Calculated properties

| Compound | Space group | Case | expt. | Method | Remark | ω_max(Γ) [cm-1] |
|---|---|---|---|---|---|---|
| LiTaF6 | Fm-3m | - | - | PET-MAD-S 1.6 (machine-learned potential) | without LO-TO splitting | 705 |
| CdInNO | Pmc21 | on the lattice of ZnInNO | - | PBEsol+U+D4 | without LO-TO splitting | 680 |
| MgZn2O3 | Pmm2 | - | - | r²SCAN | without LO-TO splitting | 616 |
| VTaP2 | P-3m1 | on the lattice of VWP2 | - | GGA-PBEsol | without LO-TO splitting | 451 |
| Y2Pt3PdAl2 | P3m1 | - | - | GGA-PBEsol | without LO-TO splitting | 303 |
| γ-tellurium(IV) oxide | P212121 | -1.2% uniaxial strain along [100] | unstrained TeO2 (alpha-TeO2 tetragonal, P41212): highest zone-centre phonon 784 cm⁻¹ (single crystal, polarized Raman) | r²SCAN | without LO-TO splitting | 812 |
| aluminium antimonide (AlSb) | P42/mnm | -1.5% uniaxial strain along [110] | unstrained AlSb (F-43m): highest zone-centre phonon 319 cm⁻¹ (infrared reststrahlen reflectivity) | GGA-PBEsol | without LO-TO splitting | 330 |
| GaAl3Sb3As | Pmm2 | -1.5% biaxial strain in the (100) plane | - | GGA-PBEsol | without LO-TO splitting | 349 |